DFT results

## MoAlB MAB phase (space group Cmcm), spin-orbit: if heavy
phonons alone in r2SCAN, at 300 K results
resistivity due to phonon scattering at 300 K, calculated with the r2SCAN functional and any correction for spin-orbit interaction: 21.54 μΩ·cm
electronic mean free path ℓ at T = 300 K from r²SCAN, with any spin–orbit coupling correction included: 12.1 nm

## GaRbCs$_2$OS$_2$ (space group P2$_1$/c, no. 14), (110) face
r²SCAN results
surface energy per unit area: 0.25 J m-2

## Nb$_2$CaO$_4$ (space group Pbcm, no. 57)
HSE06 results
calculated energy gap: 2.08 eV

## ScSbO$_4$ (space group P2$_1$2$_1$2, no. 18)
r²SCAN results
ΔE$_f$: -2.54 eV per atom

## GaZn$_2$GeI$_3$ (space group Pmm2, no. 25)
r²SCAN results
smallest principal effective mass of holes: 0.16 mₑ
density of states effective mass of holes m$_{dh}$: 1.39 mₑ
splitting between the top two valence bands at the VBM: 0.80 eV
minimum energy spacing between the highest and second-highest valence bands near the band edge: 0.25 eV
energy separation between the VBM and the opposite-spin valence band edge: 0.00 eV

## Pb$_2$Cu (space group P4$_2$/mnm, no. 136)
r²SCAN results
crystallographic density D$_x$: 9.92 g/cm^3
signed distance to the hull of all other phases (positive above): 207 meV/atom
E$_{coh}$: 2.97 eV per atom
D(E$_F$): 0.36 per eV per atom

## TiCs$_4$SiAs$_4$ (space group I222, no. 23), temperature: 900, bands: hse06, carriers: holes, doping: 19
perturbation theory (r2SCAN) results
clamped-ion permittivity ε$_∞$ used for AMSET transport calculations: 5.9

## SnS (space group P213), temperature: 300
r2SCAN+rVV10 results
lattice thermal conductivity along the most conductive direction at 300 K (BTE, r2SCAN): 2.50 W/(m·K)
average LTC at 300 K excluding isotope scattering, from r2SCAN Boltzmann transport calculations: 2.53 W/(m·K)
4-phonon to total scattering rate ratio for heat-carrying modes (phonon BTE, r2SCAN, 300 K): 4.8 %
mean free path above which phonons carry half of the heat at 300 K (Boltzmann transport, r²SCAN): 19.3 nm
κ$_L$ along a at 300 K (BTE, r2SCAN): 2.50 W/(m·K)
phonon thermal conductivity along b at 300 K from r²SCAN Boltzmann transport calculations: 2.50 W/(m·K)
observed: SnS (Pnma): thermal conductivity = 2.42 W/(m K) (single crystal, 300 K, light flash and DSC)

## GdYH2O2 (space group P4/nmm)
r²SCAN results
remark: without scattering by spins
κ$_L$ along a at 300 K (BTE, r2SCAN): 14.78 W/(m·K)
phonon thermal conductivity along b at 300 K from r²SCAN Boltzmann transport calculations: 14.78 W/(m·K)
lattice thermal conductivity along the c axis at 300 K (BTE, r2SCAN): 12.26 W/(m·K)
average LTC at 300 K excluding isotope scattering, from r2SCAN Boltzmann transport calculations: 14.11 W/(m·K)
lattice thermal conductivity along the most conductive direction at 300 K (BTE, r2SCAN): 14.78 W/(m·K)

## Al$_3$Zr$_3$C$_5$ (space group P6$_3$/mmc, no. 194), wavelength: 690, thickness: 10
r2SCAN+rVV10 results
a* (+ red, − green): 6
CIE 1976 colour parameter b*: -7
metric chroma (C*): 9
α$_{sol}$ (flat surface): 59 %
light transmittance τ$_v$ of a layer of thickness 10 nm under daylight illumination: 55 %
energy width of the hyperbolic regime: 0.73 eV

## Zr4NbGe2Si (space group I4/mcm)
GGA-PBEsol results
crystallographic density D$_x$: 7.08 g/cm^3
signed distance to the hull of all other phases (positive above): 69 meV/atom
D(E$_F$): 0.83 per eV per atom

## WBi$_2$Ag$_2$O$_7$ (space group Cc, no. 9)
optB86b-vdW results
net spin moment: 0.00 μB/atom

## RhOs$_3$SrB$_4$ (space group P2, no. 3), (001) face
r²SCAN results
work function Φ: 3.06 eV

## B2 W$_{0.5}$Mo$_{0.5}$, (211) face
r²SCAN results
surface energy per unit area: 3.43 J m-2

## AgBeAuSiTe4 (space group I-4), temperature: 300
r²SCAN results
lattice thermal conductivity along the most conductive direction at 300 K (BTE, r2SCAN): 0.59 W/(m·K)
average LTC at 300 K excluding isotope scattering, from r2SCAN Boltzmann transport calculations: 0.54 W/(m·K)
4-phonon to total scattering rate ratio for heat-carrying modes (phonon BTE, r2SCAN, 300 K): 30.3 %
mean free path above which phonons carry half of the heat at 300 K (Boltzmann transport, r²SCAN): 11.4 nm
κ$_L$ along a at 300 K (BTE, r2SCAN): 0.59 W/(m·K)
phonon thermal conductivity along b at 300 K from r²SCAN Boltzmann transport calculations: 0.59 W/(m·K)

## ordered Hf$_{0.5}$Zr$_{0.5}$S$_3$ (space group Pm, no. 6)
HSE06+D3 results
calculated minimum direct energy gap: 1.97 eV
crystallographic density D$_x$: 4.88 g/cm^3
signed distance to the hull of all other phases (positive above): 0 meV/atom

## V$_8$C$_7$ (space group Fm-3m, no. 225)
r²SCAN results
crystallographic density D$_x$: 5.81 g/cm^3
signed distance to the hull of all other phases (positive above): 86 meV/atom
E$_{coh}$: 6.61 eV per atom
D(E$_F$): 0.52 per eV per atom
observed: V8C7 (cubic, P4332): density = 5480 kg/m³

## Si$_8$BC$_8$P (space group P3m1, no. 156)
r2SCAN+rVV10 results
κ$_L$ along a at 300 K (BTE, r2SCAN): 377.58 W/(m·K)
phonon thermal conductivity along b at 300 K from r²SCAN Boltzmann transport calculations: 377.58 W/(m·K)
lattice thermal conductivity along the c axis at 300 K (BTE, r2SCAN): 243.50 W/(m·K)
mean free path above which phonons carry half of the heat at 300 K (Boltzmann transport, r²SCAN): 555.5 nm
average LTC at 300 K excluding isotope scattering, from r2SCAN Boltzmann transport calculations: 373.82 W/(m·K)
4-phonon to total scattering rate ratio for heat-carrying modes (phonon BTE, r2SCAN, 300 K): 1.2 %

## MoTl$_3$F$_6$ (space group R-3, no. 148)
r2SCAN+U results
shear modulus G: 8 GPa
Young's modulus E: 21 GPa

## InScS$_2$ (space group R-3m, no. 166)
r2SCAN+rVV10 results
ΔE$_f$: -1.52 eV per atom

## NaSbSe$_2$ (space group Fd-3m, no. 227)
r²SCAN results
shear modulus G: 26 GPa
Young's modulus E: 64 GPa

## Li2CuSb (space group F-43m)
r2SCAN+rVV10 results
calculated energy gap: 0.74 eV

## BiDy$_6$O$_{12}$ (space group R-3, no. 148)
Meep, on r2SCAN with the gap of HSE06 results
WGP extinction ratio at 193 nm: 1.9 dB
wire-grid transmittance T at λ = 193 nm: 86 %

## SbSF (space group P2$_1$/c, no. 14)
r2SCAN+rVV10 results
mean atomic volume: 20.6 Å³ per atom